HSE06@PBE predicts that the (001) surface of RbLiF2 (C2/c) (3.9 Å film) has a calculated smallest direct gap of 6.981 eV.

DFT (PBE) gives a neutral N interstitial in YN (F-43m) (32-atom cell) a largest shift of a host atom of 0.996 Å.

DFT (PBEsol) gives zinc-blende aluminum arsenide (F-43m, #216) a bulk modulus of 72 GPa. In experiments on it, the bulk modulus is 77 GPa (zincblende).

DFT (PBEsol) predicts that the (100) surface of CoPtNi (P4/nmm, #129) (5.3 Å film) has a magnetic moment of 0.97 μB/atom.

DFT (PBE) gives the (100) surface of monoclinic InGaO3 (C2/m, #12) (12.7 Å film) (remark: doubtful: it includes the strain energy of another functional's geometry) a surface energy of 0.36 J/m2.

r2SCAN meta-GGA gives B substituting for Si in Si2N2O (Cmc21) (1 in 12) a net spin moment of the cell of 1 μB and a largest spin moment on one atom of 0.281 μB.

HSE06 hybrid DFT predicts that the (11-20) surface of wurtzite indium(III) antimonide (P6_3mc, #186) (4.6 Å film) has an electron affinity of 3.42 eV. When InSb (zincblende, F-43m) is measured, the electron affinity is 4.59 eV (298 K).

DFT (PBEsol) gives the (010) surface of ScAlN2 (C2/m) (7.6 Å film) an ionization potential of 3.86 eV.

DFT (PBEsol) gives neutral V_As in GaAlPAs (R3m, #160) (28-atom cell, from the pure elements) a formation energy of 3.43 eV.

DFT (PBEsol) gives a (100) film of Al2O3 (aluminium oxide) (about 12 Å thick, with Ga for the outermost Al) an ionization potential of 7.20 eV.

DFT (PBE) predicts that VSiC2 (P3m1, #156) (remark: doubtful: the average over energy may be far from the value at the Fermi level itself, and can even change the other way) has a density of states within about 0.4 eV of the Fermi level of 0.436 states/eV per atom.

DFT (PBE) predicts that a sheet of TaS2 (R-3m) (2 layers) has a work function of 5.17 eV. In the lab, TaS2 (P63/mmc) shows a work function of 5.6 eV.

DFT (PBEsol) predicts that the (010) surface of Ta2MoCN2 (Amm2, #38) (13.6 Å film) has a surface energy of 3.64 J/m2.

r2SCAN meta-GGA gives MgZnGeO4 (C2/m, #12) a volume of 11.1 Å³/atom.

DFT (PBEsol) predicts that the (010) surface of NbWSi4 (P2_1/m, #11) (6.9 Å film) has a surface energy of 2.38 J/m2.

PET-OMAD-S (machine-learned potential) predicts that the (10-10) surface of wurtzite mercuric selenide (3.8 Å film) has a surface energy of 0.16 J/m2.

DFT (PBEsol) gives Lu2ScAlO6 (R3, #146) a lattice constant a of 5.354 Å, a density of 7.404 g/cm³, a mean distance to the nearest neighbour of 2.006 Å and a mean distance from Sc to its 6 nearest neighbours of 2.143 Å.

DFT (PBEsol) predicts that a neutral Cd vacancy (site 4 of 4) in MgCd4ZnSe6 (Cm) (36-atom cell) (remark: doubtful) has a net spin moment of the cell of 0.257 μB and a largest spin moment on one atom of 0.046 μB.

DFT (PBE) predicts that a (010) film of ZrNi (about 10 Å thick) has a density of states within about 0.2 eV of the Fermi level of 0.914 states/eV per atom.

HSE06 hybrid DFT predicts that Sc2Ge2Se3S2 (P-3m1, #164) has a calculated band gap of 1.29 eV.

DFT (PBEsol) predicts that the (100) surface of YNbO4 (yttrium niobate) (P2_1, #4) (10.2 Å film) has a surface energy of 1.04 J/m2.

DFT (PBEsol) gives a (10-10) film of Sr (strontium) (about 7 Å thick, with Ca for the outermost Sr) (remark: doubtful) a density of states within about 0.2 eV of the Fermi level of 1.184 states/eV per atom.

DFT (PBEsol) gives the (001) surface of rutile-type calcium bromide (4.4 Å film) an ionization potential of 7.16 eV.

MACE-MPA-0 (machine-learned potential) predicts that the (100) surface of SnSiGe2 (Pmn2_1, #31) (8.2 Å film, hydrogen-capped) has a surface energy relative to the bulk and H2 molecules of 0.234 J/m².

DFT (PBE) predicts that neutral V_O (site 3 of 3) in NaLiTaNbO6 (C2, #5) (30-atom cell) has a mean outward shift of the defect site's first shell of neighbours of 0.088 Å and a largest shift of a host atom of 0.237 Å.

DFT (PBE) gives the (010) surface of Hf2SiSn (P2_1/m, #11) (5.9 Å film) a density of states within about 0.2 eV of the Fermi level of 0.430 states/eV per atom.

PBE+D3 gives the (110) surface of LaO (lanthanum monoxide) (Fm-3m, #225) (10.8 Å film) a calculated band gap of 0.00 eV. As measured, bulk LaO (NaCl type, Fm-3m) has a band gap of 0 eV (metallic, no gap).

SevenNet-0 (machine-learned potential) predicts that Ga3AlP3As (R3m, #160) has a volume of 21.5 Å³/atom.

HSE06 hybrid DFT predicts that a sheet of rhombohedral chromium trichloride (2 layers) has a calculated band gap of 3.99 eV. Measurements on CrCl3 (2D monolayer of edge-sharing CrCl6 octahedra, R-3) find a band gap of 2.68 eV (monolayer, film, 4.3 K, scanning tunnelling spectroscopy).

DFT (PBE) gives Au2In3Sb (R3m, #160) a density of states within about 0.4 eV of the Fermi level of 0.359 states/eV per atom.

DFT (PBE) predicts that the (101) surface of Mo2Co (I4/mcm, #140) (3.7 Å film) has a density of states within about 0.2 eV of the Fermi level of 1.538 states/eV per atom.

r2SCAN+SOC gives Pb_Sn (10-fold site) in ZrTiSn2 (Pmn2_1, #31) (1 in 16) a density of states within about 0.4 eV of the Fermi level of 0.501 states/eV per atom.